Simulation summary

[r2SCAN] trigonal Sr₃Ga₃Si₂SbO₁₄ [P321, no. 150] (remark: doubtful): hole effective mass (harmonic mean over directions) = 5.170 m₀
[BLYP] cubic LiHfIrSn [F4̄3m, no. 216]: elastic stiffness coefficient c44 = 86.70 GPa, polycrystalline Poisson's ratio ν (Hill average) = 0.302, vL (polycrystal) = 4.311 km/s, transverse sound velocity vt of the polycrystalline aggregate = 2.295 km/s, elastic-constant Debye temperature TD = 293.5 K
[HSE06] K2PbCl4 [C2/m], -0.8% biaxial strain in the (001) plane: volume = 32.1 Å³ per atom
[MACE-MPA-0 (machine-learned potential)] tetragonal MgCo₂In [P4/mmm, no. 123]: E_f = 0.11 eV per atom
[r2SCAN] trigonal In₃AsSb₂ [P3̄m1, no. 164]: volume = 26.5 Å³ per atom
[PBEsol] tetragonal CaInAlSe₄ [I4̄, no. 82], -1% biaxial strain in the (100) plane: elastic strain energy = 0.938 meV per atom, mean in-plane normal stress in the tension-positive convention = -0.513 GPa
[PET-OMat-S (machine-learned potential)] orthorhombic Mo₆W₅Ru [Immm, no. 71] (remark: without LO-TO splitting): highest-frequency Γ mode without LO–TO splitting = 243 cm^-1
[r2SCAN] Ti4C2TeSe [P-6m2], on the lattice of Zr4C2TeSe: average nearest-neighbor distance ⟨dNN⟩ = 2.461 angstrom, average distance from the Ti site to its 3 nearest neighbors = 2.296 angstrom
[GLLB-SC] tetragonal AsH₄Br [P4/nmm, no. 129], on the lattice of PH4Br: hole effective mass (harmonic mean over directions) = 1.204 m₀
[MACE-MPA-0 (machine-learned potential)] tetragonal Zr₅Al₃ [I4/mcm, no. 140], -1.5% uniaxial strain along [001]: volume = 20.4 Å³ per atom
[GLLB-SC] monoclinic Rb₂TeBr₂Cl₂I₂ [C2/m, no. 12], -4.5% uniaxial strain along [010], other dimensions held: calculated bandgap energy = 2.90 eV
[PBEsol] K2LiAg3V2O8 [P-4]: calculated Eg^dir = 1.600 eV
[r2SCAN] trigonal BaLaPd₂P₂ [P3̄m1, no. 164], -3.6% biaxial strain in the (0001) plane, other dimensions held: DOS within ~0.2 eV of EF = 0.246 states/eV per atom, elastic strain energy = 50.16 meV per atom, mean in-plane normal stress in the tension-positive convention = -10.52 GPa
[PET-OMat-S (machine-learned potential)] hexagonal TiCu₂Al [P6₃/mmc, no. 194], +1.5% biaxial strain in the (0001) plane: volume = 14.4 Å³ per atom [experiment: unstrained TiCu2Al (Fm-3m): volume 13.66 Å³/atom (diffraction)]
[optPBE-vdW] hexagonal vanadium(IV) telluride [P6̄m2, no. 187], spins ferromagnetic: volume = 27.9 Å³ per atom [experiment: VTe2 (C2/m): volume 24.47 Å³/atom (diffraction)]
[PBEsol] trigonal PbCdSe₂ [P3m1, no. 156], at 2 GPa: volume = 31.1 Å³ per atom
[MS-PBEl] tetragonal FePbGe [P4/mbm, no. 127] (remark: doubtful: it includes the strain energy of another functional's geometry): E − E(Ima2 ordering) = -14.59 meV per atom
[r2SCAN+D3(BJ)] monoclinic GeSbSe [C2/m, no. 12] (remark: doubtful: the gap is so narrow that the bands may be inverted): hole effective mass (harmonic mean over directions) = 0.236 m₀
[HSE06] hexagonal Mg₂LaSmCu₄ [P6̄m2, no. 187], -0.5% uniaxial strain along [0001]: calculated bandgap energy = 0.00 eV
[HSE06] Ir4Al5 [P-1]: E_f = -0.78 eV per atom
[PET-MAD-S 1.6 (machine-learned potential)] monoclinic Al₃B₂As₄Sb [Cm, no. 8]: shear modulus (VRH average) = 56.06 GPa, E_VRH = 136.4 GPa, polycrystalline Poisson's ratio ν (Hill average) = 0.217, empirically predicted hardness HV = 8.465 GPa, vL (polycrystal) = 5.965 km/s, transverse sound velocity vt of the polycrystalline aggregate = 3.587 km/s
[PET-OMat-S (machine-learned potential)] trigonal In₄Al₂NAs₅ [P3m1, no. 156]: volume = 25.1 Å³ per atom
[PBEsol] Hf4Ag3Au5 [I4mm]: DOS within ~0.4 eV of EF = 0.385 states/eV per atom
[OFR2] hexagonal CaLa₂Ag₆ [P6/mmm, no. 191] (remark: doubtful: it includes the strain energy of another functional's geometry): E_f = -0.25 eV per atom
[HSE06] In2BiSb [P-4m2]: E_f = -0.14 eV per atom
[vdW-DF-cx] monoclinic C₆NH₆Br₃ [P2₁/m, no. 11] (remark: doubtful): CBM effective mass = 2.76 m₀
[GW (G₀W₀@r2SCAN)] rhombohedral Ge₂S₃H₂ [R3̄, no. 148], -0.75% biaxial strain in the (0001) plane: calculated Eg^dir = 4.705 eV
[PET-MAD-S 1.6+D3(BJ) (machine-learned potential)] trigonal SrMgZnF₆ [P312, no. 149], +0.5% biaxial strain in the (0001) plane: elastic strain energy = 0.234 meV per atom, mean in-plane normal stress in the tension-positive convention = 0.547 GPa
[r2SCAN] monoclinic Cu₂ZnSiO₄ [C2/m, no. 12]: unit cell dimension a = 11.39 angstrom, b-axis lattice constant = 2.818 angstrom, lattice parameter c = 5.231 angstrom, D_calc = 5.684 g cm⁻³, average nearest-neighbor distance ⟨dNN⟩ = 1.840 angstrom, lattice angle β of the conventional cell = 97.98 °
[PBEsol] tetragonal ordered In₀.₇₅Ga₀.₂₅As₀.₇₅P₀.₂₅ [P4/mmm, no. 123], -2.4% biaxial strain in the (001) plane: volume = 20.4 Å³ per atom
[PBEsol] trigonal NiCu₂In₃ [P3m1, no. 156], on the lattice of NiAg2In3: DOS within ~0.2 eV of EF = 0.468 states/eV per atom
[vdW-DF] rhombohedral Mg₅Hg₂Se₃Te₄ [R3m, no. 160]: hole effective mass (harmonic mean over directions) = 0.273 m₀